Formula	Symmetry	Method	Remark	Result	experiment
matlockite-type BiOCl	-	revPBE	it relaxed far from the starting structure	V/N 26.0 Å³/atom	volume 18.52 Å³/atom (diffraction)
β-AgI	P63mc	LAK	-	a 4.752 Å; lattice constant c 7.824 Å	a = 4.596, c = 7.5 Å (iodargyrite, zincite type, 298 K, X-ray diffraction)
manganocolumbite (Nb2MnO6)	-	LDA	-	Mn spin moment 3.70 μ_B	-
C40 NbSi2	P6222	PBE	-	a 4.812 Å; lattice constant c 6.615 Å	a = 4.797 Å (hexagonal)